Task: estimate the r2SCAN result for MoPt3Zn2 (space group P4/mmm).
Answer: energy of formation -0.51 eV/atom

Task: estimate the HISS result for BaSrRhGe (space group R3m).
Answer: density of states within about 0.2 eV of the Fermi level 0.937 states/eV per atom and mean Fermi velocity 2.736 10⁵ m/s

Q: What does HSE06 give for GaBAs2 (space group R3m)?
A: The computed band gap is 1.04 eV.

Task: estimate the AM05 result for HfIrAuIn (space group F-43m).
Answer: volume 17.6 Å³/atom

Task: estimate the r2SCAN result for AgZnAlSe3 (space group Cm).
Answer: energy of formation -0.75 eV/atom

Task: estimate the HSE06 result for Na2SrMgBi2 (space group P-4m2).
Answer: computed smallest direct gap 0.672 eV

Task: estimate the PET-OMAD-S (machine-learned potential) result for MgZn3S2Se2 (space group P3m1) (on the lattice of CdZn3S2Se2) (remark: without LO-TO splitting).
Answer: top optical phonon 340 cm-1

Q: What does PBEsol give for CrAu3 (space group Pm-3m) (on the lattice of CrIr3)?
A: The lowest optical phonon at the zone centre (negative if imaginary) is 140.5 cm⁻¹.

Task: estimate the HSE06 result for MnPd2Pb (space group Fm-3m).
Answer: bulk modulus 111 GPa

In experiments on unstrained SiS2 (I-42d), the volume is 21.34 Å³/atom (diffraction).
Task: estimate the MACE-MPA-0 (machine-learned potential) result for tetragonal SiS2 (space group I-42d) (-1.6% biaxial strain in the (100) plane).
Answer: volume 22.7 Å³/atom

Task: estimate the PBEsol result for Ge5SSe3Te (space group R3m) (at 6 GPa) (remark: without LO-TO splitting).
Answer: top optical phonon 248 cm-1

Task: estimate the HSE06 result for B5N2As3 (space group Imm2) (remark: without LO-TO splitting).
Answer: top optical phonon 986 cm-1